Relaxed structures from a DFT study of Li on Y's site in YOF (R-3m)

They can include metastable forms and reference structures, such as a clean host or a free molecule. Learned potentials proposed many of the starting structures, and made any amorphous part.

A periodic cell (F22LiO22Y21, charge -2), relaxed in r2SCAN with forces of up to 0.16 eV/Å left:
66
Lattice="7.5924 -6.5752 0 -7.5924 -2.1917 6.2998 -1.8981 -7.6711 -6.2998" pbc="T T T"
F 0.053 -8.81 -5.626
Y 3.845 -13.183 -4.496
Y -1.876 -9.856 -4.529
Y 1.939 -9.885 -4.544
O -1.874 -7.695 -4.11
O 0.044 -10.959 -3.99
O 3.835 -10.973 -3.99
O 1.929 -7.705 -4.01
O 0.034 -13.145 -2.255
O -5.698 -9.887 -2.291
O -1.879 -9.904 -2.306
O 1.934 -9.888 -2.292
O 5.706 -9.859 -2.281
O -3.849 -6.555 -2.29
O 0.095 -6.557 -2.294
Li -1.876 -7.858 -2.091
Y 3.831 -11.019 -1.709
Y -3.749 -10.922 -1.734
Y 0 -10.915 -1.719
Y -5.63 -7.676 -1.705
Y 1.872 -7.689 -1.719
Y 5.693 -7.683 -1.716
Y -0.019 -4.452 -1.699
F -5.666 -12.076 -0.684
F -1.876 -12.059 -0.67
F -7.592 -8.787 -0.678
F 3.797 -8.795 -0.66
F -0.002 -2.186 -0.663
F 1.898 -12.052 -0.619
F -3.906 -8.853 -0.596
F 0.14 -8.847 -0.605
F 1.943 -5.478 -0.636
F -1.883 -5.321 -0.579
F -1.886 -14.227 0.689
F -3.762 -11.013 0.709
F -0.015 -10.99 0.741
F -5.716 -7.659 0.738
F 1.931 -7.653 0.728
F 5.668 -7.694 0.684
F 0.063 -4.388 0.736
F 3.83 -4.39 0.713
F -1.867 -7.662 0.846
F -3.832 -4.392 0.75
Y -3.781 -8.767 1.73
Y -0.019 -8.754 1.723
Y -1.881 -5.505 1.731
Y -1.887 -12.065 1.763
Y -7.591 -8.795 1.803
Y 3.795 -8.783 1.753
Y -5.708 -5.487 1.774
Y 1.938 -5.48 1.779
O -1.9 -9.879 2.315
O 1.882 -9.87 2.313
O -7.602 -6.581 2.324
O -3.808 -6.574 2.325
O 0.045 -6.566 2.327
O 3.813 -6.603 2.312
O -1.896 -3.294 2.29
O -3.79 -8.772 4.03
O -0.006 -8.771 4.022
O -5.695 -5.49 4.045
O -1.873 -5.487 4.02
Y -3.78 -6.581 4.582
Y 0.029 -6.576 4.585
Y -5.695 -3.294 4.584
F -1.884 -7.675 5.623

A periodic cell (F22LiO22Y21), relaxed in r2SCAN with forces of up to 0.15 eV/Å left:
66
Lattice="7.5924 -6.5752 0 -7.5924 -2.1917 6.2998 -1.8981 -7.6711 -6.2998" pbc="T T T"
F -0.538 -8.462 -5.125
Y 3.71 -13.09 -4.67
Y -1.922 -10.07 -4.533
Y 1.949 -9.86 -4.549
O 0.082 -10.992 -4.048
O 3.828 -10.942 -4.03
O -2.665 -7.202 -2.965
O 0.203 -6.469 -2.417
O 0.009 -13.2 -2.313
O -1.887 -10.062 -2.347
O 1.969 -9.84 -2.282
O 5.725 -9.814 -2.338
O -3.833 -6.543 -2.313
Y -3.798 -10.959 -1.757
Y 0.046 -10.963 -1.762
Y -5.696 -7.749 -1.764
Y 5.726 -7.651 -1.789
Y 1.886 -7.647 -1.777
Y 0 -4.408 -1.77
Y 3.886 -10.907 -1.732
Li -1.849 -8.164 -1.419
F 1.967 -12.113 -0.8
F 0.005 -8.779 -0.754
F -7.532 -8.841 -0.706
F -3.848 -8.815 -0.713
F 1.947 -5.45 -0.668
F 0.074 -2.2 -0.694
F -1.852 -12.211 -0.628
F -5.922 -11.912 -0.553
F 3.942 -8.701 -0.642
F -1.88 -5.298 -0.646
F -3.746 -11.015 0.61
F 0.044 -10.944 0.603
F 1.902 -7.676 0.629
F -3.87 -4.359 0.635
F 3.832 -4.344 0.63
F -1.891 -7.683 0.654
F -5.694 -7.633 0.658
F 0.052 -4.398 0.702
F -1.861 -14.516 0.784
F -1.645 -1.003 0.83
Y -3.743 -8.764 1.649
Y -0.013 -8.74 1.632
Y -1.879 -12.036 1.698
Y 3.8 -8.779 1.699
Y -7.437 -8.638 1.744
Y -1.925 -5.536 1.66
Y 1.907 -5.504 1.715
Y -5.679 -5.44 1.679
O -5.618 -9.882 2.183
O -1.874 -9.866 2.238
O 1.882 -9.834 2.249
O -3.804 -6.579 2.237
O 3.796 -6.589 2.245
O -7.583 -6.479 2.229
O -1.96 -3.362 2.23
O -0.008 -6.566 2.271
O -5.677 -5.472 3.942
O -3.801 -2.227 3.943
O -3.773 -8.764 3.954
O -0.007 -8.751 3.953
O -1.936 -5.485 4.029
Y -3.825 -6.59 4.508
Y -0.004 -6.583 4.529
Y -5.728 -3.286 4.477
F -1.912 -7.69 5.592

A periodic cell (F22LiO22Y21), relaxed in r2SCAN with forces of up to 0.11 eV/Å left:
66
Lattice="7.5924 -6.5752 0 -7.5924 -2.1917 6.2998 -1.8981 -7.6711 -6.2998" pbc="T T T"
F -0.716 -8.361 -5.069
Y 3.715 -13.101 -4.683
Y -1.934 -10.079 -4.534
Y 1.973 -9.874 -4.543
O 0.082 -10.981 -4.065
O 3.837 -10.962 -4.02
O -2.656 -7.208 -2.996
O 0.162 -6.508 -2.386
O 0.008 -13.197 -2.316
O -1.878 -10.048 -2.35
O 1.972 -9.851 -2.284
O 5.73 -9.821 -2.326
O -3.816 -6.567 -2.316
Y 0.041 -10.967 -1.766
Y -3.787 -10.944 -1.753
Y -5.696 -7.754 -1.763
Y 1.897 -7.661 -1.78
Y 5.725 -7.66 -1.784
Y 0.006 -4.412 -1.758
Y 3.889 -10.924 -1.732
Li -1.61 -7.973 -1.518
F 1.985 -12.122 -0.813
F -7.528 -8.854 -0.702
F -3.929 -8.845 -0.677
F 0.041 -8.789 -0.742
F 3.918 -8.715 -0.658
F 1.943 -5.447 -0.675
F 0.095 -2.209 -0.688
F -1.852 -12.193 -0.638
F -1.878 -5.321 -0.649
F -5.965 -11.87 -0.516
F -3.744 -11.039 0.623
F 0.048 -10.967 0.603
F 1.908 -7.663 0.635
F -3.863 -4.367 0.639
F 3.843 -4.337 0.615
F -1.885 -7.691 0.651
F -5.713 -7.615 0.671
F 0.043 -4.412 0.702
F -1.856 -14.464 0.769
F 5.899 -7.61 0.798
Y -3.744 -8.773 1.641
Y -0.016 -8.744 1.637
Y -1.875 -12.05 1.7
Y 3.798 -8.778 1.692
Y -1.924 -5.539 1.668
Y 1.906 -5.505 1.714
Y -5.674 -5.446 1.682
Y -7.441 -8.629 1.756
O -5.636 -9.887 2.182
O -1.874 -9.875 2.239
O 1.878 -9.836 2.237
O -3.797 -6.592 2.235
O 3.799 -6.581 2.244
O -1.963 -3.366 2.237
O -0.01 -6.57 2.277
O -7.579 -6.483 2.259
O -5.664 -5.474 3.939
O -3.804 -2.229 3.925
O -3.773 -8.77 3.956
O -0.011 -8.753 3.953
O -1.941 -5.482 4.04
Y -3.823 -6.598 4.505
Y -0.004 -6.579 4.537
Y -5.727 -3.284 4.463
F -1.902 -7.696 5.589

A periodic cell (F22LiO22Y21, charge -1, atomic moments summing to 0.8 μB), relaxed in r2SCAN with forces of up to 0.15 eV/Å left:
66
Lattice="7.5924 -6.5752 0 -7.5924 -2.1917 6.2998 -1.8981 -7.6711 -6.2998" pbc="T T T"
F -0.065 -8.735 -5.578
Y 3.748 -13.126 -4.577
Y 1.912 -9.853 -4.565
Y -1.905 -9.912 -4.527
O 0.028 -10.952 -4.011
O 3.802 -10.958 -4.021
O 1.923 -7.68 -4.036
O -1.933 -7.648 -4.048
O -3.771 -6.593 -2.359
O 0.014 -13.145 -2.282
O -5.712 -9.874 -2.318
O -1.893 -9.886 -2.324
O 1.929 -9.866 -2.304
O 5.688 -9.846 -2.316
O 0.048 -6.563 -2.333
Li -1.823 -7.895 -1.757
Y 3.841 -10.987 -1.735
Y -3.78 -10.922 -1.741
Y 0.003 -10.92 -1.734
Y -5.654 -7.692 -1.734
Y 1.867 -7.675 -1.741
Y 5.686 -7.666 -1.744
Y -0.033 -4.428 -1.724
F -1.893 -12.056 -0.688
F 1.943 -12.075 -0.714
F -5.73 -12.028 -0.671
F -7.577 -8.772 -0.693
F 3.809 -8.767 -0.681
F 1.898 -5.47 -0.676
F -0.017 -2.192 -0.688
F -3.898 -8.818 -0.643
F 0.079 -8.813 -0.649
F -1.899 -5.326 -0.618
F -1.886 -14.269 0.68
F -3.779 -10.992 0.68
F 0.008 -10.992 0.676
F 5.709 -7.656 0.689
F -5.721 -7.639 0.708
F 1.916 -7.65 0.692
F -3.848 -4.369 0.702
F 0.041 -4.37 0.717
F 3.793 -4.375 0.672
F -1.902 -7.659 0.771
Y -1.898 -12.05 1.725
Y 3.78 -8.772 1.724
Y -3.772 -8.747 1.698
Y -0.028 -8.739 1.694
Y -5.711 -5.465 1.742
Y -1.908 -5.501 1.706
Y 1.903 -5.475 1.748
Y -7.551 -8.736 1.78
O -1.895 -9.871 2.281
O 1.867 -9.848 2.292
O -7.609 -6.555 2.297
O -3.819 -6.559 2.296
O 0.013 -6.556 2.299
O 3.791 -6.579 2.289
O -1.92 -3.295 2.273
O -3.797 -8.759 4
O -0.018 -8.751 4.006
O -5.712 -5.473 4.01
O -1.906 -5.471 4.013
Y -3.81 -6.567 4.554
Y 0.006 -6.559 4.562
Y -5.719 -3.28 4.56
F -1.906 -7.66 5.61

A periodic cell (F22LiO22Y21, charge +1, atomic moments summing to 0.9 μB), relaxed in r2SCAN with forces of up to 0.32 eV/Å left:
66
Lattice="7.5924 -6.5752 0 -7.5924 -2.1917 6.2998 -1.8981 -7.6711 -6.2998" pbc="T T T"
F -0.245 -8.639 -5.395
Y 3.64 -13.065 -4.766
Y -1.942 -10.004 -4.554
Y 1.878 -9.822 -4.533
O 0.017 -10.974 -4.034
O 1.957 -14.185 -3.903
O 3.767 -11.032 -3.924
O -2.098 -7.554 -3.842
O -2.802 -7.131 -2.768
O -1.917 -9.935 -2.357
O 1.887 -9.802 -2.261
O 5.7 -9.775 -2.328
O 0.032 -6.567 -2.312
O -0.034 -13.143 -2.232
Y -0.062 -10.898 -1.765
Y 5.705 -7.623 -1.781
Y -3.808 -10.921 -1.735
Y 3.841 -10.72 -1.67
Y -5.853 -7.829 -1.662
Y 1.871 -7.606 -1.735
Y -0.065 -4.428 -1.714
Li -1.45 -7.856 -1.422
F 2.575 -12.44 -1.236
F -1.941 -12.058 -0.65
F -7.621 -8.817 -0.659
F -3.982 -8.781 -0.667
F 3.841 -8.676 -0.654
F 1.89 -5.465 -0.659
F -2.009 -5.304 -0.663
F -0.023 -2.198 -0.667
F -5.841 -11.991 -0.593
F 0.051 -8.798 -0.613
F 0.184 -11.141 0.514
F -1.917 -14.322 0.722
F -3.812 -11.021 0.71
F -5.815 -7.552 0.683
F -1.903 -7.638 0.7
F 1.945 -7.622 0.736
F 5.754 -7.602 0.733
F -0.005 -4.393 0.714
F 3.764 -4.36 0.653
F -3.992 -4.316 0.663
Y -1.906 -12.064 1.721
Y -3.753 -8.744 1.672
Y -0.012 -8.707 1.712
Y -1.951 -5.505 1.696
Y 3.754 -8.767 1.759
Y -7.512 -8.691 1.799
Y -5.724 -5.456 1.805
Y 1.887 -5.477 1.777
O -1.856 -9.872 2.212
O -5.669 -9.822 2.247
O -1.975 -3.312 2.246
O 1.823 -9.842 2.326
O -3.836 -6.559 2.27
O -7.64 -6.545 2.327
O -0.02 -6.535 2.305
O -3.783 -8.744 3.969
O -0.04 -8.713 4.02
O -5.742 -5.484 4.017
O -1.958 -5.45 4.021
O -3.866 -2.259 3.982
Y -3.849 -6.555 4.527
Y -0.054 -6.528 4.56
Y -5.779 -3.307 4.576
F -1.949 -7.632 5.592

A periodic cell (F44LiO44Y43, charge -2), relaxed in r2SCAN:
132
Lattice="-1.8981 -1.0959 12.5995 -11.3886 2.1917 -6.2998 3.7962 -10.9587 -6.2998" pbc="T T T"
O -7.59 -8.771 -10.437
O -5.645 -7.649 -8.619
O -7.587 -4.382 -8.605
Li -7.592 -8.784 -8.427
Y -3.86 -8.767 -8.024
Y -5.722 -5.544 -8.026
F -1.897 -9.878 -6.972
F -9.472 -3.293 -6.964
F -3.781 -6.565 -6.948
F -7.587 -6.438 -6.905
F -0.005 -8.767 -5.604
F -3.759 -8.736 -5.576
F -9.538 -5.474 -5.575
F -5.647 -5.471 -5.575
F -1.884 -5.476 -5.587
F -7.575 -2.198 -5.613
F -9.446 1.073 -5.637
F -7.59 -8.77 -5.473
Y -5.715 -9.85 -4.601
Y -1.891 -9.868 -4.551
Y -7.595 -6.608 -4.598
Y -9.493 -3.285 -4.554
Y -5.689 -3.303 -4.564
Y -7.586 -0.005 -4.567
Y 1.922 -9.885 -4.524
Y -3.783 -6.578 -4.544
Y 0.019 -6.589 -4.532
O -5.67 -7.66 -3.99
O -1.88 -7.671 -3.981
O 1.91 -7.665 -4.01
O -7.594 -4.387 -4.015
O -3.777 -4.378 -3.987
O -9.469 -1.098 -4.023
O -5.677 -1.108 -4.014
O -5.689 -9.863 -2.291
O -1.889 -9.87 -2.279
O 1.854 -9.849 -2.315
O -7.595 -6.581 -2.291
O -3.78 -6.577 -2.267
O 0.015 -6.592 -2.26
O -9.497 -3.278 -2.29
O -5.697 -3.296 -2.293
O -1.886 -3.292 -2.273
O -11.389 -0.05 -2.321
O -7.575 -0.008 -2.314
O -3.794 -0.005 -2.284
Y -9.497 -7.671 -1.73
Y -5.695 -7.675 -1.734
Y -1.879 -7.685 -1.716
Y 1.938 -7.741 -1.719
Y -7.605 -4.383 -1.749
Y -3.792 -4.386 -1.727
Y 0.018 -4.401 -1.711
Y -5.705 -1.095 -1.741
Y -1.88 -1.092 -1.73
Y -9.524 -1.038 -1.734
F -7.587 -8.768 -0.694
F -3.794 -8.774 -0.675
F -0.015 -8.772 -0.65
F -9.495 -5.46 -0.698
F -5.7 -5.481 -0.689
F -1.892 -5.481 -0.668
F -7.589 -2.191 -0.688
F -3.81 -2.208 -0.7
F 0.009 -2.194 -0.691
F -9.363 1.025 -0.615
F -0.035 -10.931 0.725
F -5.688 -7.668 0.689
F -1.91 -7.67 0.706
F -9.49 -7.632 0.663
F -7.596 -4.381 0.67
F -3.808 -4.399 0.682
F 0.001 -4.391 0.694
F -9.499 -1.136 0.714
F -5.701 -1.11 0.681
F -1.935 -1.121 0.662
Y -9.489 -5.486 1.739
Y -5.71 -5.492 1.749
Y -7.6 -2.193 1.731
Y -3.802 -2.199 1.736
Y -7.616 -8.786 1.773
Y -3.811 -8.772 1.76
Y -0.01 -8.763 1.758
Y -1.905 -5.466 1.761
Y -11.383 -2.199 1.753
Y 0.004 -2.166 1.771
O -5.681 -9.881 2.282
O -1.917 -9.861 2.316
O 1.872 -9.852 2.31
O -7.599 -6.564 2.28
O -3.801 -6.574 2.305
O -0.018 -6.565 2.31
O -9.484 -3.295 2.298
O -5.709 -3.303 2.284
O -1.917 -3.289 2.282
O -11.382 -0.027 2.309
O -7.588 -0.003 2.287
O -3.81 -0.023 2.282
O -3.809 -8.762 4.03
O -0.018 -8.757 4.03
O -5.697 -5.491 4.018
O -1.906 -5.469 4.028
O -11.376 -2.207 4.03
O -7.582 -2.199 4.006
O -3.811 -2.21 3.988
Y -1.914 -9.863 4.584
Y -3.804 -6.571 4.581
Y -0.008 -6.557 4.575
Y -9.479 -3.311 4.567
Y -5.686 -3.301 4.564
Y -1.865 -3.232 4.574
Y -11.381 -0.003 4.57
Y -7.583 -0.004 4.555
Y -3.73 -0.011 4.572
F -0.002 -10.962 5.606
F -1.905 -7.668 5.636
F -7.589 -4.387 5.625
F -3.803 -4.384 5.638
F 0.002 -4.395 5.64
F -9.46 -1.108 5.602
F -5.69 -1.116 5.625
F -2.027 -1.176 5.693
F -0.003 -6.576 6.995
F -5.687 -3.3 6.997
F -1.882 -3.338 7.027
F -7.574 -0.005 6.982
Y -5.681 -1.096 8.04
Y -1.867 -1.082 8.003
Y -3.776 -4.383 8.051
O -1.889 -5.499 8.623
O -3.788 -2.194 8.594
O -1.886 -1.094 10.309

A periodic cell (F44LiO44Y43), relaxed in r2SCAN:
132
Lattice="-1.8981 -1.0959 12.5995 -11.3886 2.1917 -6.2998 3.7962 -10.9587 -6.2998" pbc="T T T"
O -7.657 -8.743 -10.302
O -5.612 -7.658 -8.615
O -7.547 -4.318 -8.627
Y -3.821 -8.772 -8.025
Y -5.71 -5.546 -8.031
Li -7.189 -8.953 -7.892
F -1.891 -9.875 -6.962
F -3.775 -6.567 -6.958
F -7.661 -6.422 -6.957
F -9.456 -3.265 -6.985
F -7.594 -8.77 -5.588
F -3.779 -8.759 -5.596
F -0.009 -8.766 -5.615
F -5.677 -5.488 -5.612
F -1.881 -5.487 -5.597
F -7.574 -2.193 -5.625
F -9.612 1.155 -5.53
Y 1.84 -9.844 -4.711
Y -5.721 -9.85 -4.604
Y -7.594 -6.61 -4.615
Y -3.799 -6.575 -4.581
Y -5.702 -3.301 -4.575
Y -7.595 -0.012 -4.556
Y -1.912 -9.867 -4.536
Y 0 -6.574 -4.528
Y -9.497 -3.297 -4.538
O -5.692 -7.663 -4.012
O -1.885 -7.678 -4.001
O -7.613 -4.406 -4.036
O -3.796 -4.389 -4.01
O -9.47 -1.116 -4.025
O -5.698 -1.104 -4.006
O 1.88 -7.737 -3.925
O 2.88 -10.45 -2.865
O -5.708 -9.858 -2.3
O -7.596 -6.58 -2.304
O -3.79 -6.583 -2.302
O -9.491 -3.294 -2.28
O -5.707 -3.3 -2.302
O -1.907 -3.289 -2.296
O -11.375 -0.116 -2.313
O -7.583 -0.006 -2.297
O -3.802 -0.01 -2.288
O -1.916 -9.872 -2.233
O -0.003 -6.564 -2.229
Y -1.926 -7.658 -1.758
Y -1.897 -1.102 -1.758
Y -9.472 -7.676 -1.74
Y -5.709 -7.672 -1.746
Y 1.993 -7.509 -1.693
Y -7.602 -4.392 -1.746
Y -3.811 -4.387 -1.742
Y -0.013 -4.359 -1.72
Y -9.503 -1.077 -1.723
Y -5.706 -1.103 -1.735
F 0.623 -9.14 -1.196
F -7.594 -8.764 -0.685
F -3.816 -8.742 -0.669
F -9.497 -5.489 -0.684
F -5.697 -5.492 -0.699
F -1.924 -5.489 -0.66
F -7.572 -2.19 -0.671
F -3.806 -2.204 -0.692
F -0.015 -2.196 -0.683
F -9.441 1.067 -0.667
F -1.685 -7.818 0.538
F -0.101 -10.859 0.683
F -9.51 -7.682 0.682
F -5.711 -7.67 0.698
F 1.75 -7.648 0.679
F -7.604 -4.396 0.67
F -3.82 -4.382 0.684
F 0.008 -4.399 0.695
F -9.496 -1.101 0.696
F -5.665 -1.082 0.718
F -1.918 -1.093 0.681
Y -3.8 -8.795 1.73
Y -9.48 -5.477 1.728
Y -5.695 -5.494 1.72
Y -1.893 -5.475 1.744
Y -11.391 -2.189 1.745
Y -7.604 -2.186 1.725
Y -3.807 -2.215 1.725
Y 0.004 -8.778 1.817
Y -7.554 -8.74 1.794
Y -0.012 -2.253 1.802
O -3.748 -6.61 2.24
O -5.667 -9.882 2.264
O -1.925 -9.86 2.329
O 1.893 -9.864 2.292
O -7.602 -6.564 2.277
O -0.027 -6.572 2.335
O -9.492 -3.276 2.281
O -5.727 -3.309 2.276
O -1.923 -3.308 2.273
O -11.4 -0.003 2.298
O -7.595 0.008 2.294
O -3.767 0.032 2.37
O -3.812 -8.765 4.013
O -0.005 -8.774 4.032
O -5.686 -5.526 3.982
O -1.907 -5.471 4.024
O -3.838 -2.285 3.965
O -11.39 -2.186 4.021
O -7.597 -2.177 4.013
Y -1.935 -9.864 4.565
Y -3.789 -6.584 4.563
Y -0.012 -6.564 4.59
Y -5.72 -3.358 4.553
Y -9.471 -3.251 4.562
Y -1.869 -3.262 4.581
Y -3.899 -0.183 4.604
Y -11.409 0.014 4.567
Y -7.627 0.013 4.565
F -0.011 -10.967 5.582
F -1.901 -7.681 5.632
F -7.584 -4.399 5.609
F -3.822 -4.402 5.631
F -5.694 -1.16 5.605
F -9.535 -1.057 5.646
F -2.084 -1.132 5.649
F 0.003 -4.433 5.662
F -0.007 -6.631 7.032
F -5.706 -3.3 6.995
F -1.891 -3.316 6.995
F -7.563 -0.017 6.964
Y -3.798 -4.386 8.023
Y -5.705 -1.101 8.049
Y -1.876 -1.083 7.985
O -1.899 -5.491 8.615
O -3.793 -2.179 8.566
O -1.905 -1.094 10.301

A periodic cell (F44LiO44Y43, charge +2), relaxed in r2SCAN:
132
Lattice="-1.8981 -1.0959 12.5995 -11.3886 2.1917 -6.2998 3.7962 -10.9587 -6.2998" pbc="T T T"
O -8.163 -7.374 -9.26
O -7.117 -8.36 -9.073
O -5.862 -7.696 -8.651
O -7.551 -4.287 -8.643
Y -3.765 -8.864 -7.997
Y -5.735 -5.404 -8.01
F -3.942 -6.681 -7.155
F -1.899 -9.89 -6.98
F -9.432 -3.288 -6.985
F -7.583 -6.302 -6.871
F -1.959 -5.551 -5.668
F -7.573 -8.793 -5.613
F -3.747 -8.758 -5.611
F -0.025 -8.771 -5.643
F -5.586 -5.458 -5.602
F -7.532 -2.2 -5.625
F -9.771 1.225 -5.34
Y 1.802 -9.731 -4.751
Y -5.689 -9.861 -4.598
Y -7.549 -6.61 -4.599
Y -3.781 -6.578 -4.567
Y -0.014 -6.549 -4.556
Y -1.897 -9.87 -4.524
Y -9.445 -3.364 -4.536
Y -5.661 -3.302 -4.544
Y -7.57 -0.046 -4.538
O -5.663 -7.676 -4.02
O -1.866 -7.693 -3.997
O 1.857 -7.67 -3.975
O -7.547 -4.416 -4.003
O -3.759 -4.39 -3.989
O -9.412 -1.191 -4.013
O -5.682 -1.109 -3.982
O -5.696 -9.874 -2.313
O -7.562 -6.602 -2.285
O -3.752 -6.594 -2.308
O 0.024 -6.545 -2.256
O -1.885 -3.288 -2.31
O -11.368 -0.149 -2.336
O -7.56 -0.036 -2.286
O -3.777 -0.022 -2.295
O -1.92 -9.898 -2.249
O -9.451 -3.345 -2.249
O -5.635 -3.289 -2.247
Y -9.444 -7.685 -1.765
Y -5.659 -7.68 -1.764
Y -1.863 -7.677 -1.757
Y -1.855 -1.109 -1.802
Y 2.017 -7.549 -1.706
Y -7.55 -4.417 -1.715
Y -3.755 -4.407 -1.724
Y -0.005 -4.372 -1.749
Y -9.469 -1.137 -1.716
Y -5.66 -1.113 -1.707
Li -11.345 1.463 -1.164
F 0.432 -9.023 -1.122
F -7.538 -8.813 -0.685
F -3.795 -8.757 -0.663
F -5.665 -5.516 -0.688
F -1.905 -5.488 -0.663
F -0.008 -2.215 -0.671
F -9.45 1.06 -0.693
F -9.468 -5.573 -0.64
F -7.537 -2.196 -0.648
F -3.591 -2.093 -0.547
F -1.713 -7.779 0.583
F -0.022 -10.918 0.68
F -9.463 -7.862 0.696
F -5.686 -7.682 0.683
F 1.779 -7.666 0.678
F 0.035 -4.456 0.692
F -7.578 -4.401 0.692
F -3.826 -4.376 0.69
F -9.491 -1.098 0.681
F -5.604 -1.076 0.743
F -1.409 -0.862 1.09
Y -7.465 -8.679 1.635
Y -3.776 -8.809 1.735
Y -9.47 -5.454 1.73
Y -5.669 -5.468 1.73
Y -1.889 -5.539 1.734
Y -11.383 -2.196 1.713
Y -7.59 -2.178 1.738
Y 0.033 -8.785 1.796
Y 0.044 -2.437 1.772
Y -3.791 -2.223 1.782
O -5.708 -9.854 2.319
O -1.898 -9.874 2.297
O 1.932 -9.863 2.282
O -7.567 -6.577 2.289
O -3.766 -6.629 2.253
O 0.002 -6.593 2.341
O -1.925 -3.356 2.254
O -9.48 -3.266 2.271
O -5.699 -3.285 2.303
O -11.386 -0.01 2.279
O -7.58 0.005 2.283
O -3.675 0.059 2.411
O -3.797 -8.81 4.019
O 0.022 -8.808 4.025
O -5.681 -5.493 4.001
O -1.908 -5.51 4.012
O -3.815 -2.266 4.02
O -11.398 -2.192 3.992
O -7.61 -2.167 4.04
Y -1.905 -9.877 4.543
Y -11.403 -0.001 4.521
Y -3.796 -6.611 4.551
Y 0.007 -6.595 4.588
Y -5.713 -3.332 4.577
Y -1.878 -3.325 4.558
Y -9.495 -3.232 4.569
Y -3.917 -0.158 4.643
Y -7.628 0.016 4.571
F -1.903 -0.977 5.487
F -0.02 -11.016 5.602
F -1.883 -7.69 5.622
F -7.585 -4.397 5.601
F -3.798 -4.426 5.628
F 0.004 -4.441 5.635
F -5.704 -1.137 5.634
F -9.618 -1.024 5.696
F -1.885 -3.233 6.927
F 0.023 -6.617 7.01
F -5.699 -3.302 6.991
F -7.604 -0.024 6.989
Y -3.799 -4.384 8.006
Y -1.866 -1.078 7.98
Y -5.701 -1.112 8.053
O -1.913 -5.475 8.55
O -3.777 -2.186 8.562
O -1.881 -1.094 10.274

A periodic cell (F44LiO44Y43, charge -1, atomic moments summing to 0.8 μB), relaxed in r2SCAN:
132
Lattice="-1.8981 -1.0959 12.5995 -11.3886 2.1917 -6.2998 3.7962 -10.9587 -6.2998" pbc="T T T"
O -7.589 -8.778 -10.372
O -5.682 -7.668 -8.64
O -7.589 -4.382 -8.608
Y -3.85 -8.78 -8.028
Li -7.606 -8.74 -7.969
Y -5.726 -5.528 -8.027
F -1.902 -9.873 -6.979
F -3.805 -6.583 -6.978
F -9.475 -3.3 -6.975
F -7.587 -6.479 -6.935
F -0.009 -8.767 -5.603
F -3.773 -8.748 -5.593
F -9.516 -5.48 -5.589
F -5.661 -5.475 -5.591
F -1.897 -5.479 -5.607
F -7.577 -2.201 -5.615
F -9.516 1.107 -5.599
F -7.592 -8.77 -5.54
Y -5.714 -9.852 -4.596
Y -1.908 -9.868 -4.556
Y -7.589 -6.605 -4.591
Y -3.786 -6.576 -4.555
Y 0.003 -6.573 -4.55
Y -9.479 -3.304 -4.555
Y -5.687 -3.298 -4.564
Y -7.581 -0.009 -4.571
Y 1.853 -9.843 -4.536
O -5.675 -7.665 -3.998
O -1.887 -7.672 -3.993
O 1.899 -7.657 -4.021
O -7.585 -4.391 -4.008
O -3.784 -4.382 -3.994
O -9.467 -1.114 -4.021
O -5.683 -1.105 -4.011
O -5.689 -9.867 -2.293
O -1.886 -9.871 -2.285
O 1.898 -9.868 -2.337
O -7.592 -6.58 -2.29
O -3.783 -6.577 -2.279
O 0.017 -6.591 -2.277
O -9.491 -3.287 -2.283
O -5.688 -3.292 -2.286
O -1.888 -3.292 -2.283
O -11.386 -0.012 -2.346
O -7.577 -0.008 -2.313
O -3.794 -0.005 -2.289
Y -9.488 -7.677 -1.731
Y -5.693 -7.676 -1.738
Y -1.881 -7.684 -1.725
Y 1.941 -7.724 -1.726
Y -7.594 -4.385 -1.738
Y -3.787 -4.387 -1.727
Y 0.012 -4.4 -1.724
Y -5.694 -1.097 -1.735
Y -1.885 -1.095 -1.732
Y -9.504 -1.045 -1.732
F -7.579 -8.768 -0.688
F -3.792 -8.772 -0.68
F 0.017 -8.783 -0.68
F -9.49 -5.494 -0.677
F -5.694 -5.484 -0.686
F -1.889 -5.484 -0.674
F -7.591 -2.184 -0.688
F -3.781 -2.191 -0.679
F 0.005 -2.205 -0.689
F -9.397 1.04 -0.64
F -0.02 -10.943 0.71
F -9.487 -7.718 0.703
F -5.684 -7.669 0.694
F -1.892 -7.679 0.692
F -7.592 -4.378 0.677
F -3.803 -4.393 0.684
F 0.007 -4.4 0.696
F -9.496 -1.125 0.705
F -5.697 -1.105 0.683
F -1.865 -1.081 0.7
Y -3.788 -8.774 1.747
Y -0.002 -8.768 1.748
Y -9.488 -5.481 1.732
Y -5.695 -5.477 1.742
Y -1.905 -5.489 1.75
Y -11.386 -2.197 1.742
Y -7.596 -2.191 1.732
Y -3.8 -2.197 1.731
Y -7.54 -8.745 1.763
Y 0.005 -2.255 1.757
O -5.671 -9.877 2.278
O -1.903 -9.865 2.307
O 1.884 -9.859 2.305
O -7.589 -6.559 2.279
O -3.796 -6.58 2.299
O -0.006 -6.573 2.306
O -9.486 -3.295 2.295
O -5.7 -3.294 2.289
O -1.915 -3.305 2.276
O -11.385 -0.02 2.303
O -7.595 -0.003 2.289
O -3.813 -0.013 2.282
O -3.807 -8.768 4.019
O -0.007 -8.763 4.021
O -5.7 -5.489 4.013
O -1.901 -5.472 4.02
O -11.38 -2.203 4.018
O -7.592 -2.194 4.011
O -3.805 -2.204 3.987
Y -1.91 -9.864 4.574
Y -3.802 -6.574 4.573
Y -0.004 -6.563 4.573
Y -9.484 -3.302 4.569
Y -5.693 -3.297 4.567
Y -1.879 -3.237 4.569
Y -11.384 0.001 4.568
Y -7.582 -0.001 4.562
Y -3.738 -0.017 4.572
F -0.008 -10.957 5.609
F -1.903 -7.672 5.626
F -7.592 -4.394 5.617
F -3.798 -4.379 5.622
F 0.002 -4.364 5.614
F -9.492 -1.094 5.62
F -5.681 -1.111 5.617
F -1.987 -1.153 5.663
F 0 -6.565 6.982
F -5.69 -3.297 6.99
F -1.889 -3.321 7.008
F -7.575 -0.008 6.98
Y -3.786 -4.383 8.041
Y -5.684 -1.1 8.036
Y -1.873 -1.086 8.007
O -1.895 -5.49 8.608
O -3.788 -2.195 8.594
O -1.891 -1.098 10.312
